Calculated properties

Crystal & Space group & Case & Functional & Result & experiment \\
\hline
rutile PtO$_2$ & - & - & rev-vdW-DF2 & theoretical density 11.29 g/cc; formation energy with respect to competing phases 47 meV/atom & PtO2 (P-3m1): density = 10.2 g/cm³ \\
Rb$_2$K$_2$ZnSb$_2$ & R$\bar{3}$m, no. 166 & - & r²SCAN+rVV10 & E$_f$ -0.54 eV per atom & - \\
Tl3SbS3 & R3m & - & r²SCAN+rVV10, averaged at 300 K & direction-averaged hole mass 0.72 mₑ & hole mass = 0.88 m_e (heavy holes, 10 K, from exciton line shapes in wavelength-modulated reflection) \\
PdAgK$_2$Cl$_5$ & #123 & - & a calculation of effective masses (r²SCAN on HSE06's structure, without spin-orbit coupling) & r2SCAN DOS effective mass of the heavier carrier (electron or hole) 1.23 mₑ & - \\
AuGaAl & F-43m & - & GGA-PBEsol & E$_f$ -0.35 eV per atom & - \\
ScCuBe & P-6m2 & - & r²SCAN & theoretical density 4.44 g/cc; formation energy with respect to competing phases 106 meV/atom; crystal binding energy relative to isolated atoms 4.05 eV per atom; density of states at the Fermi level 0.76 per eV per atom & - \\
Ba7HfSn6O21 & R-3m & - & HSE & theoretical energy band gap 3.06 eV & - \\
Ga$_3$Ni$_4$Nb & #229 & - & r²SCAN & atomic volume 12.7 Å3/atom & - \\
MoMgPb$_2$O$_6$ & #31 & - & r²SCAN & magnetization M 0.00 μ_B/atom & - \\
ScZn$_2$KTe$_4$ & #164 & - & r²SCAN & magnetization M 0.00 μ_B/atom & - \\
Li2IrPd & R-3m & - & phonons alone in PBEsol, at 300 K & 300 K mean free path of conduction electrons 15.2 nm & - \\
PtMg$_2$Y & #225 & - & r²SCAN & E$_f$ -0.49 eV per atom & - \\
HfCsS$_2$ & #166 & wavelength: 633, thickness: 10 & PBE, from the optical spectrum & Drude plasma energy ħω_p 3.65 eV & - \\
Cd$_5$Te$_4$Cl$_2$ & #15 & - & r²SCAN+rVV10 & largest principal effective mass of holes 11.69 mₑ; vertical energy spacing from the valence band edge to the next band below 0.00 eV; minimum CB to CB+1 separation ΔE$_{min}$ around the CBM 0.23 eV; smallest energy separation to the next band among states near the valence band maximum 0.00 eV; absolute CBM offset between spin channels 0.00 eV; energy separation between the VBM and the opposite-spin valence band edge 0.00 eV & - \\
Tl2PtAs2S6 & P-3 & - & rev-vdW-DF2 & theoretical density 5.99 g/cc; formation energy with respect to competing phases 18 meV/atom & - \\
xenotime-type ScPO$_4$ & - & - & HSE & theoretical direct band gap 7.05 eV & - \\